Simulation summary

formula & space group & case & method & mean atomic volume [Å³ per atom] & measured \\
\hline
anatase TiO2 & I41/amd, #141 & -0.75% uniaxial strain along [100] & r²SCAN & 11.4 & unstrained TiO2 (I41/amd): volume 11.36 Å³/atom (diffraction) \\
tetragonal GaV4Ge & P4/mmm, #123 & +1% biaxial strain in the (001) plane & HSE & 13.6 & - \\
monoclinic InNaRb2I2Cl2 & P2/m, #10 & - & GGA-PBEsol & 37.3 & - \\
monoclinic Pb2Sb2O4IBr & Pm, #6 & - & HSE & 24.4 & - \\
trigonal SnHfS4 & P-3m1, #164 & - & PET-OMAD-S+D3(BJ) (machine-learned potential) & 20.7 & - \\
orthorhombic SnLi2K2Te4 & Fmm2, #42 & - & GGA-PBEsol & 30.7 & - \\
orthorhombic InTi2B2 & Cmmm, #65 & - & r2SCAN+SOC & 12.6 & - \\
monoclinic IrSbP & P21/c, #14 & -3% biaxial strain in the (001) plane & r²SCAN & 17.9 & - \\
trigonal CdPbSTe & P3m1, #156 & - & r²SCAN & 34.3 & - \\
Ti3C2Ge & P63/mmc & - & r²SCAN & 12.3 & - \\
monoclinic AgYSe2 & C2/m, #12 & - & SevenNet-l3i5 (machine-learned potential) & 26.4 & - \\
monoclinic HgTi2Cl4 & C2/m, #12 & - & r2SCAN+D3(BJ) & 24.3 & - \\